Computed values

GGA-PBE predicts that orthorhombic Mg3ZnO4 [Imm2] has a lowest optical phonon at the zone centre (negative if imaginary) of 164.6 cm⁻¹, a mean electronic relative permittivity of 3.347 and a long-wavelength refractive index (mean over directions) of 1.829.

PBE+D3(BJ) gives tetragonal CdZnTe2 [P-4m2] (+1.2% biaxial strain parallel to (110)) a hole mass (harmonic mean over directions) of 0.161 m_e, an energy relative to the unstrained cell of 1.215 meV/atom and a mean in-plane stress, positive in tension of 0.539 GPa.

GGA-PBEsol predicts that galena (PbS) [Fm-3m] has a volume of 25.7 Å³ per atom. Measurements on it find a volume of 25.91 Å³/atom (150 K, diffraction).

GGA-PBE predicts that cubic Si3N4 [I-43d] (using the Ge3N4 cell parameters) (remark: without LO-TO splitting) has a highest zone-center phonon of 715 cm⁻¹. Experimentally, unstrained Si3N4 (beta, P63/m) has a highest zone-centre phonon of 1045 cm⁻¹ (ceramic, 300 K, micro-Raman).